According to r²SCAN+rVV10, Cu5SbTe2 (I4/mmm, tetragonal) (remark: without LO-TO splitting) has an ω_max(Γ) of 200 cm⁻¹.
At the MACE-MPA-0 (machine-learned potential) level, LaZnPN (R3m, rhombohedral) (remark: doubtful: it relaxed to a cell whose proportions differ from the given one's by over 8%; without LO-TO splitting) shows an ω_max(Γ) of 486 cm⁻¹.
According to MACE-MPA-0 (machine-learned potential), Ag2ZnGeTe4 (I-4, tetragonal) (shear strain of +2.4% between the [100] and [001] directions) (remark: without LO-TO splitting) has an ω_max(Γ) of 184 cm⁻¹.
According to LDA, lead dioxide (I4_1/amd, tetragonal) (+1.5% (100) biaxial strain) (remark: without LO-TO splitting) has an ω_max(Γ) of 667 cm⁻¹. In experiments on unstrained PbO2 (P42/mnm), the highest zone-centre phonon is 653 cm⁻¹ (Raman).